[PBEsol] RhAu8 [I4/mmm, tetragonal], +1.5% [001] uniaxial strain: cell volume per atom = 16.6 Å³/atom
[HSEsol] Sr2Cu2O5 [Pbam], +1.2% uniaxial strain along [100]: cell volume per atom = 12.0 Å³/atom
[rev-vdW-DF2] HfPt2Se6 [C2/m, monoclinic]: cell volume per atom = 22.7 Å³/atom
[PBEsol] VCo3 [P63/mmc], -1% biaxial strain in the (10-10) plane: cell volume per atom = 10.3 Å³/atom; vs observed: unstrained VCo3 (P6/mmm): volume = 11.21 Å³/atom (diffraction)
[AM05] NaTe [P63/mmc, hexagonal], at 0.5 GPa (remark: doubtful: the cell's symmetry or starting geometry may have kept it from a lower structure): cell volume per atom = 31.9 Å³/atom
[HSE06+D3] Sb2STe2 [P2/m, monoclinic], +2% [010] uniaxial strain: cell volume per atom = 30.1 Å³/atom
[HSE06] Ca2NbO4 [I4/mmm]: cell volume per atom = 13.4 Å³/atom
[PET-OMAD-S (machine-learned potential)] Ag5Sn3 [C2/m]: cell volume per atom = 19.8 Å³/atom
[PBEsol] Cd2Sn2SiO8 [C2/m, monoclinic], at 10 GPa: cell volume per atom = 11.1 Å³/atom
[PBEsol] Ca2Ir4InGe3 [P-4m2, tetragonal], -3.6% [001] uniaxial strain: cell volume per atom = 18.3 Å³/atom
[SCAN+rVV10] CaAu5 [P6/mmm, hexagonal]: cell volume per atom = 19.9 Å³/atom
[GFN1-xTB (tight binding)] Ge3Si4C3 [Cm], +1.5% biaxial strain in the (100) plane: cell volume per atom = 15.8 Å³/atom